{"compound": "SnPtS₄", "space_group": "C2/m, No. 12", "method": "PBE", "directionally averaged hole effective mass (harmonic mean) [m_e]": 0.549}
{"compound": "NdAlO3", "space_group": "R-3c", "expt.": "volume 10.69 Å³/atom (diffraction)", "method": "MACE-MPA-0 (machine-learned potential)", "mean atomic volume [Å3/atom]": 10.9}
{"compound": "HfTaPtSe₆", "space_group": "Cm, No. 8", "system": "two-dimensional structure, 2L", "method": "r²SCAN+rVV10", "remark": "doubtful", "vacuum work function [eV]": 4.70}
{"compound": "graphite (C)", "space_group": "P63/mmc", "system": "neutral C vacancy (site 2 of 2), 48-atom cell", "method": "rVV10", "remark": "doubtful", "total spin moment per cell [μB]": 0.224, "largest atomic spin magnetic moment [μB]": 0.060}
{"compound": "BiInO₃", "space_group": "R32, No. 155", "system": "Oᵢ× defect, supercell of 30 atoms", "method": "PBEsol", "largest displacement magnitude among host-lattice atoms [Å]": 1.322}
{"compound": "ordered Si₀.₅Sn₀.₃₇₅Ge₀.₁₂₅", "space_group": "Pm, No. 6", "method": "PET-OMAD-S (machine-learned potential)", "E_form [eV/atom]": 0.11}
{"compound": "NbW₃Se₈", "space_group": "Pmm2, No. 25", "system": "Vac(Se)× defect (site 1 of 4), 24-site supercell, all Δμ = 0 relative to the elemental phases", "method": "r²SCAN+rVV10", "remark": "doubtful: it includes the strain energy of another functional's geometry", "formation energy E_f [eV]": 2.90}
{"compound": "ordered In₀.₅Ga₀.₅AlO₃", "space_group": "P1, No. 1", "system": "Vac(O)× defect (next to 2 Ga and 1 In), 30-site supercell, all Δμ = 0 relative to the elemental phases", "method": "r2SCAN", "formation energy E_f [eV]": 3.16}
{"compound": "Li₂CoCl₄", "space_group": "Cmmm, No. 65", "system": "Fe(Co) defect, 1 in every 4 substituted", "method": "MACE-MPA-0 (machine-learned potential)", "substitution energy [eV]": -0.54}
{"compound": "VWSi₄", "space_group": "C2/m, No. 12", "system": "(100)-oriented surface, t_film = 11.8 Å", "method": "MACE-MPA-0 (machine-learned potential)", "surface formation energy [J/m²]": 1.86}
{"compound": "rock-salt AgCl", "expt.": "shear modulus 7.94 GPa (rock salt, 295 K, Hill average of single-crystal elastic constants, ultrasonic pulse), Young's modulus 20 GPa, C11 60.1 GPa (NaCl type, single crystal, 298 K), C12 36 GPa (NaCl structure), C44 6.16 GPa (rock-salt, single crystal, 300 K), Poisson's ratio 0.41 (cerargyrite)", "method": "PET-OMAD-S (machine-learned potential)", "VRH shear modulus G [GPa]": 7.98, "Hill-averaged Young's modulus [GPa]": 22.80, "c11 [GPa]": 75.25, "c12 [GPa]": 42.50, "c44 [GPa]": 4.71, "Poisson's ratio (Hill)": 0.429}
{"compound": "SrNiO₂", "space_group": "Cmcm, No. 63", "system": "(001)-oriented surface, t_film = 7.4 Å", "method": "PW91", "total magnetic moment per atom [μB/atom]": 0.25}
{"compound": "CrMo₃C₂N₂", "space_group": "P6̄m2, No. 187", "method": "PET-OMAD-S (machine-learned potential)", "mean atomic volume [Å3/atom]": 9.5}
{"compound": "ZrTa₂Si₆", "space_group": "C222, No. 21", "system": "(001)-oriented surface, t_film = 6.7 Å", "method": "r2SCAN", "vacuum work function [eV]": 4.08}
{"compound": "AgBiPI", "space_group": "R3m, No. 160", "system": "(112̄0)-oriented surface, t_film = 8.1 Å", "method": "PBEsol", "conduction band minimum below the vacuum level [eV]": 4.21}
{"compound": "TiMo₂ReS₈", "space_group": "Pmm2, No. 25", "method": "PBE+D3(BJ)", "density of electronic states g(E) within roughly 0.4 eV on either side of the Fermi level [states/eV per atom]": 0.442}
{"compound": "Cs₂SnBrCl₅", "space_group": "I4mm, No. 107", "system": "(100)-oriented surface, t_film = 14.8 Å", "method": "HSE06", "calculated minimum direct energy gap [eV]": 3.645}
{"compound": "Cs₂PO₃F", "space_group": "Pnma, No. 62", "method": "SevenNet-0 (machine-learned potential)", "E_form [eV/atom]": -2.43}
{"compound": "ordered Hf₀.₆Zr₀.₄N", "space_group": "C2/m, No. 12", "system": "O(N) defect (site 2 of 3), 1 in every 15 substituted", "method": "PBE", "density of electronic states g(E) within roughly 0.4 eV on either side of the Fermi level [states/eV per atom]": 0.313}
{"compound": "cubic BaSnO3", "space_group": "Pm-3m", "method": "SevenNet-l3i5 (machine-learned potential)", "E_form [eV/atom]": -2.18}
{"compound": "In3SbPAs", "space_group": "P3m1", "method": "LDA", "mean atomic volume [Å3/atom]": 28.7}
{"compound": "NaBaP", "space_group": "P-62m", "system": "(10-10) surface, 20.4 Å film", "method": "PBE", "remark": "doubtful: it includes the strain energy of another functional's geometry", "surface formation energy [J/m²]": 0.55}
{"compound": "SnSi₂Ge₃", "space_group": "Cm, No. 8", "method": "PET-OMat-S (machine-learned potential)", "compression modulus [GPa]": 59}
{"compound": "ordered W₀.₅Mo₀.₅S₁.₅Se₀.₅", "space_group": "P3m1, No. 156", "system": "Mo(W)× defect, 24-site supercell, all Δμ = 0 relative to the elemental phases", "method": "PBE", "remark": "doubtful: it includes the strain energy of another functional's geometry", "formation energy E_f [eV]": -0.16}